Computed values

Within DFT (PBEsol), tetragonal WMoSn [I4/mmm] (-0.5% (001) biaxial strain) is found to have a softest optical mode frequency at q = 0 (negative if unstable) of 63.47 cm-1.

tetragonal TaMo2Pt [P42/mmc] was studied in HSE06 hybrid DFT, where its calculated energy gap equals 0.00 eV.

tetragonal Cs2Ca2AsSb [P4mm] was studied in r2SCAN meta-GGA, where its formation energy equals -1.03 eV per atom.

tetragonal VIr2Zn [P4/mmm] (-1% (001) biaxial strain) was studied in PET-OMat-S (machine-learned potential), where its ΔE vs. the undeformed cell equals 2.498 meV per atom and its average in-plane stress (σxx + σyy)/2 (tensile > 0) equals -2.919 GPa.

Ba4N2FI [R-3m] was studied in DFT (PBEsol), where its conduction-band effective mass equals 0.60 m_0.

tetragonal LuTiGa [P4/nmm] was studied in DFT (PBEsol), where its formation energy equals -0.43 eV per atom.

rhombohedral NaCO3 [R-3c] was studied in r2SCAN meta-GGA, where its volume per atom equals 12.5 Å³/atom.

Within HSE06 hybrid DFT, tetragonal ZnSc2InN [P4/mmm] is found to have a D(E) averaged from about 0.2 eV below to about 0.2 eV above EF of 0.158 states/eV per atom.

Within r2SCAN meta-GGA, triclinic MgZn2In2Se6 [P1] is found to have a calculated energy gap of 1.45 eV.

tetragonal Cs2MgH4 [I4/mmm] was studied in HSE06 hybrid DFT, where its calculated energy gap equals 3.96 eV.

NaO3 [Imm2] was studied in r2SCAN meta-GGA, where its formation energy equals -0.55 eV per atom.

Within MACE-MPA-0 (machine-learned potential), Cr3VCN [Imm2] is found to have a Hill-averaged shear modulus GH of 81.84 GPa, a VRH-averaged elastic modulus E of 214.8 GPa, a ν (Hill average) of 0.312, a longitudinal wave velocity of the polycrystalline aggregate of 6.844 km/s, a polycrystalline shear wave velocity of 3.574 km/s and a Debye temperature from elastic constants of 551.4 K.

In3Ga2B2P7 [R3m] was studied in HSE06 hybrid DFT, where its volume per atom equals 20.0 Å³/atom.

tetragonal MgGeSb2 [I-42d] (at 1.5 GPa) was studied in DFT (PBEsol), where its volume per atom equals 30.2 Å³/atom.

orthorhombic Al4TiSnO10 [Amm2] was studied in BEEF-vdW, where its volume per atom equals 10.9 Å³/atom.

Within DD-RSH-CAM, monoclinic SrGaH5 [P21] (constrained to the BaGaH5 lattice) is found to have a calculated energy gap of 5.06 eV.

orthorhombic Cd3Hg2STe4 [Imm2] was studied in PBEsol0, where its calculated Eg^dir equals 1.143 eV.

YHfNO2 [I212121] was studied in DFT (PBEsol) (remark: doubtful: two programs disagree under PBEsol), where its highest Γ-point phonon frequency of the simulation cell equals 840.8 cm-1.

Within WC, AlIn3P4 [P-43m] (-3% uniaxial strain along [111], other dimensions held) is found to have a calculated Eg^dir of 1.125 eV. As measured, AlIn3P4 (alloy, P63mc) has a band gap of 2.05 eV (nanostructure, 300 K, cathodoluminescence).

Within HSE06 hybrid DFT, RuCu8 [I4/mmm] (at 12 GPa) is found to have a volume per atom of 11.4 Å³/atom.

RuGe2 [C2/m] (+1% uniaxial strain along [100]) was studied in r2SCAN meta-GGA, where its calculated energy gap equals 0.00 eV.

Within HSE06+D3(BJ), monoclinic ZrSn2S2Se4 [C2/m] (at 0.5 GPa) is found to have a volume per atom of 23.3 Å³/atom.

tetragonal BaMnGe [P4/nmm] (at 2 GPa) was studied in r2SCAN meta-GGA (remark: doubtful: it relaxed to a cell whose proportions differ from the given one's by over 8%), where its softest optical mode frequency at q = 0 (negative if unstable) equals 62.82 cm-1.

Within DFT (PBEsol), tetragonal W2InSi3 [P4mm] is found to have a K0 of 182 GPa.

Within DFT (PBEsol), monoclinic NbV2N [C2/m] (remark: without LO-TO splitting) is found to have a highest-frequency Γ mode without LO–TO splitting of 720 cm-1.

Within r2SCAN meta-GGA, tetragonal CaCu2GeSi [I4mm] is found to have a formation energy of -0.42 eV per atom.

Within DFT (PBEsol), tetragonal KAuC2 [P4/mmm] is found to have a volume per atom of 23.0 Å³/atom.

Within r2SCAN meta-GGA, trigonal MgPb2SSe2 [P-3m1] (remark: without LO-TO splitting) is found to have a highest-frequency Γ mode without LO–TO splitting of 260 cm-1.

Within HSE06 hybrid DFT, MoRh [P21/m] is found to have a calculated energy gap of 0.00 eV. As measured, MoRh (phase not stated) has a band gap of 0 eV (a metal, no gap).

Within r2SCAN+D3(BJ)-ATM, rhombohedral In3GaSe4 [R3m] (+1.5% (0001) biaxial strain) is found to have a ΔE vs. the undeformed cell of 3.489 meV per atom and an average in-plane stress (σxx + σyy)/2 (tensile > 0) of 1.280 GPa.

Within HSEsol+SOC, Pb4SnSe2Te3 [R3m] (remark: doubtful: the k-points may have missed a band edge, or a crossing of bands) is found to have a calculated energy gap of 0.17 eV.

Within PET-MAD-S 1.6 (machine-learned potential), trigonal CsK5Bi2 [P3m1] is found to have a formation energy of -0.52 eV per atom.